Computed values

r²SCAN+rVV10 gives pyrite-type Bi2Pt(100) (space group Pa-3, #205) an electron work function of 4.3 eV.
DFT (r2SCAN) predicts that the (221) surface of MgMo2Si2 (space group P4/mbm) has an electron work function of 4.4 eV.
DFT (r2SCAN) predicts that the (01-11) surface of CsSc2SbTe2 (space group P-3m1) (remark: perhaps lowered by a distortion) has a γ_surf of 0.4 J/m².
r²SCANh gives Ga5Ho3 (space group Cmcm, #63) a density of 8.52 g cm⁻³ and an E_hull (compound itself excluded from the hull) of 29 meV/atom.
Experiment gives Li2O (Fm-3m) a band gap of 8.0 eV (single crystal). an optimally tuned hybrid predicts that α-Li2O has a calculated bandgap energy of 8.4 eV.
DFT (r2SCAN) gives B4BiIn3O12(01-12) (space group R-3c, #167) a γ_surf of 0.8 J/m².
r²SCAN+rVV10 gives SbB3O6 (space group P212121) an incompressibility of 17 GPa.
r²SCAN+U predicts that KV15F48 (space group P-1) (remark: the magnetic order is undecided) has a max. atomic moment of 1.56 μB, a saturation magnetic polarisation J_s of 0.40 T and a lowest energy among non-FM spin configurations, referenced to FM of 1 meV per magnetic atom.
DFT (r2SCAN) gives Cs2S21Sc18 (space group P-62m, #189) a net magnetization of 0.0 Bohr magnetons per atom.
r²SCAN+rVV10 predicts that Cl6K2PbSn(110) (space group P21/c, #14) has a γ_surf of 0.2 J/m².
r²SCAN+rVV10 gives Ge30MoNaTe32 (space group R3m, #160) a shear modulus G of 27 GPa and a Young's modulus of 66 GPa.
r²SCAN+U predicts that Mg3O8V5 (space group R-3m, #166) has a density of 4.82 g cm⁻³.
DFT (r2SCAN) gives Al3Fe2Re5Sb2 (space group I4mm, #107) (remark: the magnetic order is undecided) a max. atomic moment of 2.02 μB, a saturation magnetic polarisation J_s of 0.00 T, an absolute spin polarisation at the Fermi level of 0.00 % and a lowest energy among non-FM spin configurations, referenced to FM of -71 meV per magnetic atom.
r²SCAN+U predicts that the (110) surface of Cu3Ge2Nb2O12 (space group Pn-3) (remark: may be polar) has a γ_surf of 1.4 J/m².
DFT (r2SCAN) gives CaLa2O6Zr(001) (space group P21, #4) a γ_surf of 1.0 J/m².
DFT (r2SCAN) predicts that Sr4Zr3Ti3O16 (space group I-4m2) has a density of 5.07 g cm⁻³ and a cohesive energy E_c of 6.72 eV/atom.
the study of a molecule's splitting in DFT (r²SCAN, on a path from the gas that only a learned potential relaxed) gives Na3O6Sr2Ta(103) (space group Fddd, #70) (remark: on (103)) a ΔE‡_diss from H2(g) (r²SCAN) of 0 eV.
r²SCAN+rVV10 predicts that Ca2N2OSn(01-12) (space group P-3m1, #164) has a γ_surf of 1.1 J/m².
DFT (r2SCAN) predicts that BiTi2 (space group I41/acd, #142) has a shear modulus G of 31 GPa and a Young's modulus of 81 GPa.
DFT (r2SCAN) predicts that Tl2CdSiS4 (space group I-42m) has an incompressibility of 32 GPa.
r²SCAN+U predicts that La6O30W7 (space group R-3, #148) has a volume per atom of 13 Å³ per atom.
As measured, LaNi5 (phase not stated) has a work function of 3.47 eV (1200 to 1450 K, thermionic, at maximum emission current, thermionic emission). DFT (r2SCAN) gives CaCu5-type LaNi5(20-21) (space group P6/mmm, #191) an electron work function of 3.7 eV.
When LaSi (Pnma) is measured, the volume is 25.16 Å³/atom (diffraction). r²SCAN+rVV10 gives LaSi (space group I41/amd, #141) a volume per atom of 26 Å³ per atom.
hybrid DFT (HSE06) gives DyKO2 (space group R-3m, #166) an E_f of -2.8 eV/atom.
r²SCAN+rVV10 gives the (101) surface of KPtGa4Ge2 (space group P4/mmm) a γ_surf of 0.8 J/m².
DFT (r2SCAN) gives K3Sc8S12 (space group P2/m) a volume per atom of 22 Å³ per atom.
DFT (r2SCAN) gives Mo2NbO6 (space group P42/mnm, #136) an incompressibility of 225 GPa.
DFT (r2SCAN) predicts that InO(101) (space group I4/mmm, #139) has a γ_surf of 0.7 J/m².
DFT (r2SCAN) predicts that Cu4FeNi15 (space group P4/n, #85) (remark: the magnetic order is undecided) has a net magnetization of 0.7 Bohr magnetons per atom.
hybrid DFT (HSE06) predicts that LaAcN2 (space group Pc) has a calculated bandgap energy of 1.2 eV.
DFT (r2SCAN) gives GdAg8Hg15ZnB7Se32 (space group P-4) a density of 7.08 g cm⁻³, an E_hull (compound itself excluded from the hull) of 63 meV/atom and a cohesive energy E_c of 2.75 eV/atom.
DFT (r2SCAN) predicts that Ge9Te4S16 (space group I-4) has an E_f of -0.3 eV/atom.